optB86b-vdW gives ZrBr4 (P2/c) (remark: doubtful) a reciprocal of the direction-averaged inverse hole effective mass of 1.188 m_e. DFT (LDA) predicts that Sn2GeSi2 (Imm2) has a cell volume per atom of 24.9 A^3/atom. In experiments on TiO2 (Pbca), the volume is 10.72 Å³/atom (diffraction). DFT-r2SCAN gives brookite TiO2 a cell volume per atom of 10.8 A^3/atom. DFT-PBEsol predicts that In2AlAs3 (P3m1) has a C33 of 115.5 GPa, a C44 of 26.39 GPa, a Poisson's ratio from the Hill-averaged bulk and shear moduli of 0.287, a HV (empirical estimate) of 4.551 GPa, a vL (polycrystal) of 4.468 km/s and a vt (polycrystal) of 2.442 km/s. DFT-HSE06 gives K4MoPtF12 (R-3m) a net magnetization of 0.11 μB/atom. SevenNet-l3i5 (machine-learned potential) gives HfWMo2N4 (P2/m) an incompressibility of 303 GPa. GFN1-xTB (tight binding) gives Co3Ni2Si10 (Immm) (remark: without LO-TO splitting) an ω_max(Γ) of 379 cm-1. DFT-PBE gives NdMn2BP (Cmcm) a formation energy per atom of -0.51 eV per atom. rev-vdW-DF2 predicts that SnGe3Se4 (Pm) has a cell volume per atom of 24.5 A^3/atom. revPBE predicts that AsNiO3 (R-3c) (remark: not the ground state) has a density of states N(E) averaged over approximately EF ± 0.2 eV of 0.350 states/eV per atom, a spin polarization near EF of -41.60 % and a largest local spin magnetic moment μ_spin of 1.360 μB. WC gives Pt10GaAlP2 (Pmmm) (-1.5% uniaxial strain along [100]) a density of states N(E) averaged over approximately EF ± 0.4 eV of 0.204 states/eV per atom. In experiments on TiHfO4 (orthorhombic alpha-PbO2 type, disordered, Pbcn), the formation enthalpy is -2034 kJ/mol (powder, 298 K, oxide-melt solution calorimetry with tabulated oxide enthalpies). MACE-MPA-0 (machine-learned potential) predicts that TiHfO4 (Pmma) has a formation energy per atom of -3.31 eV per atom. In the lab, unstrained LiNbO2 (hexagonal, P63/mmc) shows a = 2.906, c = 10.447 Å (X-ray powder diffraction). DFT-PBEsol gives layered LiNbO2 (-1.2% uniaxial strain along [0001]) a unit-cell parameter a of 2.893 Å, a c-axis lattice parameter of 10.26 Å, a density of 5.889 g/cm³, a mean nearest-neighbour (NN) spacing of 2.097 Å, a d_min(Li–first shell) of 2.089 Å and a distance from Li to its farthest first-shell neighbor of 2.089 Å. DFT-PBEsol predicts that Cu3Au-type NaPb3 (remark: without LO-TO splitting) has an ω_max(Γ) of 146 cm-1. PET-MAD-S 1.6 (machine-learned potential) gives 1T-RhTe2 (-2.4% biaxial strain in the (0001) plane) a strain energy per atom of 7.320 meV per atom and an average in-plane stress (tensile positive) of -1.805 GPa. DFT-PBEsol gives CdZn4S4Se (R3m) (+1.5% biaxial strain in the (0001) plane) a unit-cell parameter a of 3.945 Å, a c-axis lattice parameter of 47.48 Å, a density of 4.525 g/cm³, a mean nearest-neighbour (NN) spacing of 2.359 Å, a d_min(S–first shell) of 2.315 Å and a distance from S to its farthest first-shell neighbor of 2.519 Å.